Simulation summary

When GeSi9 [I-4m2, No. 119] is calculated with DFT-PBEsol, the orientationally averaged effective hole mass (harmonic average) is 0.206 mₑ.
When Ta2O5 [Pmm2, No. 25] (-1.5% uniaxial strain along [100], other dimensions held) is calculated with DFT-PBEsol, the orientationally averaged effective hole mass (harmonic average) is 1.829 mₑ.
When a sheet of BiSbSeTe2 (+1.5% biaxial strain in its plane) is calculated with DFT-PBE, the orientationally averaged effective hole mass (harmonic average) is 0.609 mₑ, the energy difference ΔE with respect to the unstrained lattice is 3.248 meV per atom and the average in-plane stress (tensile positive) is 1.088 N/m.
We ran DFT-PBE on Hf2Y2O7 pyrochlore (remark: doubtful: the differences between the cells may be largely numerical noise or rounding) and found that its orientationally averaged effective hole mass (harmonic average) is 0.774 mₑ.
We ran DFT-PBE on Ba3B2As4 [P212121, No. 19] (-2% biaxial strain in the (010) plane) and found that its orientationally averaged effective hole mass (harmonic average) is 0.874 mₑ.
When CdHg5Te6 [C2] (+1% biaxial strain in the (001) plane) is calculated with DFT-PBE, the orientationally averaged effective hole mass (harmonic average) is 0.606 mₑ, the energy difference ΔE with respect to the unstrained lattice is 0.576 meV per atom and the average in-plane normal stress (+ tensile, − compressive) is 0.303 GPa.
When Zr4S7Se [Pm, No. 6] is calculated with DFT-PBE, the orientationally averaged effective hole mass (harmonic average) is 0.334 mₑ.
When h-BN (+1.6% uniaxial strain along [1-100]) is calculated with rev-vdW-DF2 (remark: doubtful), the orientationally averaged effective hole mass (harmonic average) is 0.975 mₑ.
We ran PBE+D3(BJ) on Ge2SiN4 [Pm, No. 6] (-1% uniaxial strain along [010]) (remark: doubtful) and found that its orientationally averaged effective hole mass (harmonic average) is 1.648 mₑ.
When Cd2Sn2GeO8 [C2/m] is calculated with TPSS (remark: doubtful), the orientationally averaged effective hole mass (harmonic average) is 1.299 mₑ.
When Zn2As2O7 [C2/m] (+2.4% biaxial strain in the (010) plane, other dimensions held) is calculated with DFT-PBE, the orientationally averaged effective hole mass (harmonic average) is 1.661 mₑ, the energy difference ΔE with respect to the unstrained lattice is 9.489 meV per atom and the average in-plane normal stress (+ tensile, − compressive) is 5.156 GPa.
We ran DFT-PBEsol on MoBaS4 [I41/a, No. 88] (-3% uniaxial strain along [001], other dimensions held) and found that its orientationally averaged effective hole mass (harmonic average) is 1.040 mₑ, its energy difference ΔE with respect to the unstrained lattice is 4.724 meV per atom and its uniaxial stress σ (positive in tension) is -1.749 GPa.
We ran DFT-PBE on SrKCO3F [P-6m2, No. 187] (remark: doubtful) and found that its orientationally averaged effective hole mass (harmonic average) is 1.961 mₑ.
We ran PBE+D3 on Bi5SbSe4Te5 [Cm, No. 8] (remark: doubtful: the gap is so narrow that the bands may be inverted) and found that its orientationally averaged effective hole mass (harmonic average) is 0.153 mₑ.
We ran DFT (r2SCAN) on Cu2Na2SeTe [P4mm, No. 99] and found that its orientationally averaged effective hole mass (harmonic average) is 0.335 mₑ.
We ran PBE+rVV10L on MoWSe2Te2 [P-6m2, No. 187] (+0.75% uniaxial strain along [1-100]) (remark: doubtful) and found that its orientationally averaged effective hole mass (harmonic average) is 0.966 mₑ.
We ran DFT (r2SCAN) on B3PSb2 [P3m1, No. 156] (+2% biaxial strain in the (0001) plane) and found that its orientationally averaged effective hole mass (harmonic average) is 0.208 mₑ, its energy difference ΔE with respect to the unstrained lattice is 11.44 meV per atom and its average in-plane normal stress (+ tensile, − compressive) is 5.524 GPa.
When NbTaLiNaO6 [R3, No. 146] (+1.5% biaxial strain in the (0001) plane) is calculated with DFT-PBE (remark: doubtful), the orientationally averaged effective hole mass (harmonic average) is 2.772 mₑ.
We ran rev-vdW-DF2 on SnGeS2 [Pmn21, No. 31] and found that its orientationally averaged effective hole mass (harmonic average) is 0.321 mₑ.
When NbTaSc2O8 [P2, No. 3] (+1.2% uniaxial strain along [100]) is calculated with DFT-PBEsol (remark: doubtful), the orientationally averaged effective hole mass (harmonic average) is 2.748 mₑ.
We ran SCAN on GaSc2Y2N5 [C2/m, No. 12] and found that its orientationally averaged effective hole mass (harmonic average) is 0.503 mₑ.
We ran DFT-PBE on NbTaNa2O6 [R3, No. 146] (remark: doubtful) and found that its orientationally averaged effective hole mass (harmonic average) is 2.507 mₑ.
We ran PBEsol+SOC on fluorite PbF2 (at 2.5 GPa) (remark: doubtful) and found that its orientationally averaged effective hole mass (harmonic average) is 4.409 mₑ.
We ran DFT-PBE on K2Na3Br5 [I4/mmm] (remark: doubtful) and found that its orientationally averaged effective hole mass (harmonic average) is 1.615 mₑ.
We ran DFT-PBEsol on HfGeO4 [R-3m, No. 166] and found that its orientationally averaged effective hole mass (harmonic average) is 0.959 mₑ.
When anduoite (RuAs2) is calculated with DFT-PBEsol, the orientationally averaged effective hole mass (harmonic average) is 0.282 mₑ.
When half-Heusler NiLuSb is calculated with DFT-PBEsol (remark: doubtful: the gap is so narrow that the bands may be inverted), the orientationally averaged effective hole mass (harmonic average) is 0.232 mₑ. When it is measured, the hole mass is 1.2 m_e (300 K, density-of-states mass).
We ran PBE+D4 on GaLiCs2H4F2 [C2/m, No. 12] (-2% uniaxial strain along [001]) (remark: doubtful) and found that its orientationally averaged effective hole mass (harmonic average) is 0.898 mₑ.
We ran r2SCAN+rVV10 on AlGa5P5As [Cm, No. 8] (at 0.5 GPa) and found that its orientationally averaged effective hole mass (harmonic average) is 0.253 mₑ.
When ZrHfBiLiO6 [I-4, No. 82] is calculated with DFT-PBE (remark: doubtful), the orientationally averaged effective hole mass (harmonic average) is 1.462 mₑ.
We ran DFT-PBEsol on CsGeBrI2 [P4/mmm] (remark: doubtful: the gap is so narrow that the bands may be inverted) and found that its orientationally averaged effective hole mass (harmonic average) is 0.029 mₑ.
When trigonal Se [P3221] is calculated with revPBE+D3, the orientationally averaged effective hole mass (harmonic average) is 0.307 mₑ. In the lab, it shows a hole mass of 1.4 m_e (trigonal, density-of-states).